When MnCo3Al4 in P4/mmm is calculated with PET-OMat-S (machine-learned potential), the volume is 12 Å³/atom.

When tetragonal BaTiO3 in P4mm is calculated with HSE06 hybrid DFT, the volume is 13 Å³/atom. Measurements on BaTiO3 (P4mm) find a volume of 12.85 Å³/atom (diffraction).